DFT results

optB86b-vdW run on Ge3H10Cl2N2O4 (space group P-1, No. 2) finished: computed VBM–CBM gap = 3.84 eV
rVV10 run on α-PbO (space group P4/nmm, No. 129), applied [100]–[001] shear of +4.5% finished: computed VBM–CBM gap = 1.20 eV [expt.: unstrained PbO (tetragonal alpha-PbO (litharge), P4/nmm): band gap 1.8 eV (single crystal, reflectivity)]
HSE12 run on Ag3Rh3Ru2 (space group Pmm2, No. 25) finished: computed VBM–CBM gap = 0.00 eV
hybrid DFT (HSE06) run on Cd2AgCu3Si2S8 (space group C2, No. 5) finished: computed VBM–CBM gap = 2.24 eV